Simulation summary

Zn₂In₂As₂SeS (No. 6) (strained +1.12% in shear between [100] and [010]) was studied in HSE06, where its absorption edge at α = 10 μm⁻¹ equals 2.727 eV, its R(589 nm) equals 25.77 %, its n(589 nm) equals 3.050, its extinction coefficient at 589 nm equals 0.180, its n(193 nm) equals 1.935 and its extinction coefficient at 193 nm equals 2.346.
Within PET-OMat-S (machine-learned potential), Hf₅Ag₃ (No. 123) is found to have a bulk modulus K of 108 GPa.
Within PBEsol, cubic quadruple perovskite CaMn₇O₁₂ (remark: not the ground state) is found to have a V/N of 9.8 Å3/atom. Experiment gives CaMn7O12 (R-3) a volume of 10.01 Å³/atom (293 K, diffraction).
Within PBEsol, Ti₃Pt₂NiSi₃ (No. 156) (-1% strain applied along the [112̄0] axis) (remark: doubtful) is found to have an electron band mass of 1.93 m_e.
Cd₅Hg₂STe₆ (No. 8) (under biaxial strain of +2.4% in the (001) plane) was studied in r2SCAN, where its V/N equals 34.4 Å3/atom.
Within PBEsol, Mn₂IrRh₂PtAl₂ (No. 115) is found to have a ΔEf of -0.63 eV atom⁻¹.
Sr₁₀N₄SeS₃ (No. 1) was studied in PBEsol, where its hole eff. mass (directional harmonic avg.) equals 1.919 m_e.
Within PBEsol+SOC, Ti4NbCu3 (P4/mmm) is found to have a magnetic moment per atom of 0.26 Bohr magnetons per atom.
Within TASK, CdNiO₂ (No. 47) (lattice fixed to that of MgNiO₂) is found to have a calculated Eg of 0.58 eV.
Within PBEsol, Ag₂In₂SnSb (No. 160) is found to have a V/N of 24.4 Å3/atom.
Within PBEsol, Ta₄Pt₅Pd (No. 123) (+4.5% strain applied along the [100] axis) is found to have a DOS near EF (about ±0.2 eV) of 0.758 states/eV per atom and a longitudinal stress in uniaxial tension (+) or compression (−) of 10.12 GPa.
iron(III) telluride (Fe₂Te₃) (No. 148) was studied in SevenNet-0 (machine-learned potential), where its VRH shear modulus G equals 28.25 GPa, its Young's modulus (Voigt–Reuss–Hill average) equals 75.60 GPa, its second-order elastic constant C11 equals 117.1 GPa, its second-order elastic constant C12 equals 52.01 GPa, its second-order elastic constant C13 equals 66.25 GPa and its second-order elastic constant C33 equals 97.61 GPa.
Within LAK, Mo₅V₃ (No. 65) (remark: doubtful: it includes the strain energy of another functional's geometry) is found to have a ΔEf of -0.10 eV atom⁻¹.
Within HSE06, D022 vanadium trialuminide (No. 139) is found to have a DOS near EF (about ±0.2 eV) of 0.116 states/eV per atom.
MgGeZn₂O₄ (No. 121) was studied in PBEsol+U, where its calculated Eg^dir equals 1.579 eV.
Ti₃Cr₅ (No. 65) was studied in PET-OMat-S (machine-learned potential), where its ΔEf equals 0.07 eV atom⁻¹.
Within MS0, In₂Ga₅P₆Sb (No. 160) (remark: doubtful: it includes the strain energy of another functional's geometry) is found to have a ΔEf of -0.29 eV atom⁻¹.
Within MACE-MPA-0 (machine-learned potential), ZnSiPSb (No. 9) (lattice fixed to that of ZnSiPAs) is found to have a bulk modulus K of 123 GPa.
LaRuCoSi₂ (No. 119) was studied in PBEsol, where its bulk modulus K equals 136 GPa.
Within PET-OMat-S (machine-learned potential), Ir₅Pt₃Ni₂ (No. 8) (ordered, space group Cm, 52% unlike pairs) is found to have a ΔEf of 0.05 eV atom⁻¹.
Within HSEsol, Na2ThP2 (P-3m1) is found to have a calculated Eg of 1.89 eV.
Within SOGGA11, lithium ruthenate (Li₂RuO₃) (No. 12) (ordered, space group C2, 50% unlike pairs) (remark: doubtful: it includes the strain energy of another functional's geometry) is found to have a ΔEf of -1.32 eV atom⁻¹.
Within r2SCAN, LaCr2Si2 (I4/mmm) (+1.6% uniaxial strain along [110], other dimensions held) is found to have a DOS near EF (about ±0.2 eV) of 0.457 states/eV per atom, a maximum atom-resolved spin moment of 3.499 μB, an energy difference ΔE with respect to the unstrained lattice of 2.507 meV/atom and a longitudinal stress in uniaxial tension (+) or compression (−) of 2.675 GPa.
Within HSE06, Mg3Zn4Te7 (Cm) is found to have an average distance from the Mg site to its 4 nearest neighbors of 2.786 angstrom.